Computed values

With r2SCAN+rVV10, we obtain for Rb2WS4 [Pnma] a mass per unit volume of 3.85 g/cm3, a formation energy with respect to competing phases of -117 meV atom⁻¹ and an E_coh of 4.36 eV per atom.
With r2SCAN, we obtain for the (116) surface of Ba2TeF2 [I4/mmm] a surface energy σ of 0.51 J m⁻².
With HSE06, we obtain for MnSnTe4Tl2 [#121] a formation energy of -0.43 eV per atom.
With r2SCAN, we obtain for Ba2IrN2(1 1 0) surface [#139] an electron work function of 2.26 eV.
With PBEsol, we obtain for Sb3Sn3Ti10 [#189] an average volume per atom of 18.4 A^3/atom.
Calculations on γ-MgH2 [Pbcn] with HSE06 yield a calculated E_gap of 4.73 eV.
Calculations on B6Co21Sn2 [#225] (double counting: fixed, bands: r2scan, kelvin: 300) with r2SCAN+DMFT at 300 K with a fixed double counting yield a DMFT magnetic-ion character of the band-edge states (lesser of the two edge values, 0 if there is no gap or a broad band defines it) of 0.00 %.
Calculations on LiAs [P21/c] with r2SCAN yield a total magnetic moment per atom of 0.00 μB/atom.
Experimentally, CaF4Zn (I41/a) has a volume of 13.00 Å³/atom (diffraction). Calculations on scheelite-type CaF4Zn with r2SCAN yield an average volume per atom of 12.7 A^3/atom.
Calculations on Fe2VGa [Fm-3m] with r2SCAN yield a bulk modulus of 159 GPa.
With PBEsol+DMFT at 600 K with no U on the anions, we obtain for Sr2HfRuO6 [I4/m] (double counting: following, bands: pbesol, kelvin: 600) a DMFT magnetic-ion character of the band-edge states (lesser of the two edge values, 0 if there is no gap or a broad band defines it) of 0.00 %.
Calculations on Li2O4W(IV) with r2SCAN yield a total magnetic moment per atom of 0.00 μB/atom.